Compound, Symmetry, Case, experimental value, Theory, Remark, Result
ordered WSe₁.₅S₀.₅, -, "atomically thin sheet, in-plane εxx = εyy = +2.4%", -, HSE06@PBE, doubtful, valence band maximum below the vacuum level 5.31 eV
Pb₃Si, R3m, -, -, MACE-MPA-0 (machine-learned potential), -, formation energy per atom 0.39 eV/atom
SnPb₃, P4̄m2, -, -, DFT-PBE, -, formation energy per atom 0.21 eV/atom
Cs₄TiGeCl₁₂, R3̄m, at 2 GPa, -, HSE03, -, calculated band gap Eg 3.30 eV
GeSb2Se2Te2, -, sheet, -, DFT-PBEsol, doubtful, valence band maximum below the vacuum level 5.64 eV
fluorite hafnium oxide, -, at 8 GPa, HfO2 (Fm-3m) at ambient pressure: volume = 11.15 Å³/atom (diffraction), SevenNet-0 (machine-learned potential), -, volume 10.6 Å³ per atom
TiO2(B), C2/m, "-3% uniaxial strain along [010], other dimensions held", "unstrained TiO2 (anatase, I41/amd): smallest direct gap = 3.5 eV", DFT (LDA), -, "calculated direct gap Eg,dir 3.012 eV"
Ni₇Al₂Pb₂, P6̄m2, -, -, MACE-MPA-0 (machine-learned potential), -, shear modulus (VRH average) 27.83 GPa; Young's modulus (Voigt–Reuss–Hill average) 77.75 GPa; single-crystal elastic constant C11 190.2 GPa; single-crystal elastic constant C12 129.5 GPa; single-crystal elastic constant C13 74.85 GPa; single-crystal elastic constant C33 199.7 GPa
Au₂ZnSnTe₄, I4̄2m, -, -, MACE-MPA-0 (machine-learned potential), -, formation energy per atom -0.20 eV/atom
TiMo₃N₄, P6̄m2, biaxially strained by +1.5% in the (0001) plane, -, PET-OMat-S (machine-learned potential), -, volume 10.2 Å³ per atom
2H-silicon carbide, -, "ε_[11̄00] = -2%, uniaxial", unstrained SiC (P63mc): volume = 10.34 Å³/atom (diffraction), MEAM (force field), -, volume 10.2 Å³ per atom
ordered Sn₀.₅Ge₀.₅Te, R3̄m, -, -, DFT (LDA), -, calculated band gap Eg 0.17 eV
Y2Sc2InN5, I4mm, -2% biaxial strain in the (001) plane, -, DFT-PBE, -, strain energy per atom 10.00 meV atom⁻¹; mean in-plane stress (negative in compression) -6.065 GPa
indium monoselenide, Pnma, -, -, MACE-MPA-0 (machine-learned potential), -, total energy with respect to the Pnnm structure 66.25 meV atom⁻¹
Ti₂CSi, R3̄m, -, -, PET-MAD-S 1.6 (machine-learned potential), -, shear modulus (VRH average) 104.6 GPa; Young's modulus (Voigt–Reuss–Hill average) 253.2 GPa; single-crystal elastic constant C11 271.8 GPa; single-crystal elastic constant C12 74.81 GPa; single-crystal elastic constant C13 77.23 GPa; single-crystal elastic constant C33 308.3 GPa
zinc-blende cadmium sulfide, -, "ε_[111] = +0.75%, uniaxial", -, RPBE, -, strain energy per atom 0.303 meV atom⁻¹; stress along the uniaxial loading direction (positive for tension) 0.489 GPa